Computed values

We ran r2SCAN+rVV10 on WTaN [P4/nmm, tetragonal] and found that its volume per atom is 12.3 Å³/atom.
When perovskite holmium scandate is calculated with HSE06, the volume per atom is 12.1 Å³/atom. Experimentally, HoScO3 (Pnma) has a volume of 12.26 Å³/atom (diffraction).
When La5Te4I [R-3m, rhombohedral] is calculated with r2SCAN+rVV10, the volume per atom is 33.7 Å³/atom.
When half-Heusler NiMgSb is calculated with PBEsol, the volume per atom is 18.1 Å³/atom.
We ran HSE06 on Cs2Sb4O11 [C2/m, monoclinic] and found that its volume per atom is 16.2 Å³/atom. Experimentally, it has a volume of 15.99 Å³/atom (diffraction).
We ran HSE06 on Cu2MgP2O8 [P2_1/c, monoclinic] and found that its volume per atom is 12.2 Å³/atom.
We ran r2SCAN on PdY2La [Pnma, orthorhombic] and found that its volume per atom is 29.9 Å³/atom.
We ran r2SCAN+U on MgV2O6 [C2/c] and found that its volume per atom is 13.5 Å³/atom. In experiments on MgV2O6 (C2/m), the volume is 11.28 Å³/atom (diffraction).
We ran r2SCAN+D4 on titanium(III) oxyfluoride (TiOF) [P4/mmm, tetragonal] and found that its volume per atom is 10.6 Å³/atom.
When antimony oxysulfide (Sb2OS2) [P4/nmm, tetragonal] is calculated with HSE06+D3, the volume per atom is 19.1 Å³/atom. Measurements on Sb2OS2 (P-1) find a volume of 21.36 Å³/atom (diffraction).
We ran r2SCAN on strontium selenate (SrSeO4) [Pbcn, orthorhombic] and found that its volume per atom is 13.9 Å³/atom. When SrSeO4 (P21/c) is measured, the volume is 14.52 Å³/atom (diffraction).
When bismuth(III) telluride (Bi2Te3) [Pnma, orthorhombic] is calculated with r2SCAN+rVV10, the volume per atom is 35.1 Å³/atom. In the lab, Bi2Te3 (R-3m) shows a volume of 33.87 Å³/atom (diffraction).
When yttrium oxyorthogermanate (Y2GeO5) [C2/c, monoclinic] is calculated with r2SCAN+rVV10, the volume per atom is 13.9 Å³/atom. Experiment gives it a volume of 14.09 Å³/atom (300 K, diffraction).
When Sn2CdBeP4 [I-4, tetragonal] is calculated with r2SCANh, the volume per atom is 22.4 Å³/atom.
When AlZr3O [Cmcm, orthorhombic] is calculated with r2SCAN, the volume per atom is 17.2 Å³/atom.
We ran r2SCAN on SnBeAg2Se4 [I-42m, tetragonal] and found that its volume per atom is 24.5 Å³/atom.
When In6Se3S2 [P2_1/m, monoclinic] is calculated with r2SCAN+rVV10, the volume per atom is 28.6 Å³/atom.
We ran HSE06 on layered alpha-lithium aluminum oxide and found that its volume per atom is 8.0 Å³/atom. Experiment gives LiAlO2 (P41212) a volume of 10.52 Å³/atom (diffraction).
We ran HSE06 on LuKO2 [R-3m, rhombohedral] and found that its volume per atom is 15.4 Å³/atom.
We ran HSEsol on ZnSc2O4 [Fd-3m] and found that its volume per atom is 11.6 Å³/atom.
We ran HSE06 on Sr2Ge [Fm-3m] and found that its volume per atom is 37.5 Å³/atom. As measured, Sr2Ge (Pnma) has a volume of 33.67 Å³/atom (diffraction).
When In2Mg2Te5 [C2, monoclinic] is calculated with r2SCAN+rVV10, the volume per atom is 34.9 Å³/atom.
We ran r2SCAN on RuCo2 [Fd-3m, cubic] and found that its volume per atom is 12.0 Å³/atom.
We ran r2SCAN+rVV10 on PbTe2 [I4/mcm, tetragonal] and found that its volume per atom is 33.0 Å³/atom.
When Bi2WO6 [Pca21] is calculated with r2SCAN, the volume per atom is 13.9 Å³/atom. Experiment gives it a volume of 13.55 Å³/atom (diffraction).
We ran r2SCAN on yttrium pyrogermanate (Y2Ge2O7) [P2_1/m, monoclinic] and found that its volume per atom is 13.7 Å³/atom. In the lab, Y2Ge2O7 (P43212) shows a volume of 13.01 Å³/atom (295 K, diffraction).
When In2BaO4 [P6_3, hexagonal] is calculated with r2SCANh, the volume per atom is 18.4 Å³/atom. Measurements on In2BaO4 (P21/c) find a volume of 14.68 Å³/atom (diffraction).
When Y2NaTe3 [Immm, orthorhombic] is calculated with r2SCAN, the volume per atom is 30.2 Å³/atom.
We ran r2SCANh on SnMgCu2Te4 [I-42m, tetragonal] and found that its volume per atom is 29.9 Å³/atom.
When Au5Pd5Y2 [C2/m, monoclinic] is calculated with r2SCAN, the volume per atom is 17.6 Å³/atom.
When GdKTe2 [R-3m, rhombohedral] is calculated with r2SCAN, the volume per atom is 36.3 Å³/atom. As measured, GdKTe2 (R-3m) has a volume of 35.66 Å³/atom (diffraction).
When PbCaSr [Pnma, orthorhombic] is calculated with HSE06, the volume per atom is 36.1 Å³/atom. Experimentally, PbCaSr (Pnma) has a volume of 35.84 Å³/atom (diffraction).